First-principles data

[DFT (r2SCAN)] Cr3Hf3C4 [P3m1, No. 156]: net spin moment = 0.67 μB/atom
[DFT (PBE)] MnTaB4 [R3m, No. 160], (0001) plane strained biaxially by +2%: net spin moment = 0.25 μB/atom
[DFT (PBEsol)] Ni5PtMn2 [Cmmm, No. 65], +2% [100] uniaxial strain: net spin moment = 1.16 μB/atom
[DFT (PBE)] Re2K3OBr10 [I4/mmm, No. 139], -3% [001] uniaxial strain, lateral dimensions fixed: net spin moment = 0.18 μB/atom
[PBE+U] Rb3VF7 [P4/mbm]: net spin moment = 0.09 μB/atom
[DFT (PBEsol)] RuZrSr2O6 [I4/m, No. 87], (001) plane strained biaxially by +1%: net spin moment = 0.20 μB/atom
[DFT (PBE)] Sr2CoGeSi2 [Fmmm]: net spin moment = 0.00 μB/atom
[rSCAN] Cr2ZrHf2N5 [I4/mmm, No. 139]: net spin moment = 0.59 μB/atom
[revPBE] Co3Mn [P4/mmm, No. 123], +2% biaxial (001) strain at constant perpendicular cell length: net spin moment = 2.20 μB/atom [expt.: unstrained Co0.75Mn0.25 (alloy, Fm-3m): saturation moment per atom = 0.5 μB (magnetisation)]
[DFT (PBEsol)] orthorhombic CrYO3, (001) plane strained biaxially by +1.5% (remark: not the ground state): net spin moment = 0.60 μB/atom
[SCAN] ordered FeSe0.75Te0.25 [Pmm2, No. 25]: net spin moment = 1.16 μB/atom
[DFT-LDA] Fe3SnGe2 [P-6m2, No. 187], ferromagnetically ordered: net spin moment = 0.79 μB/atom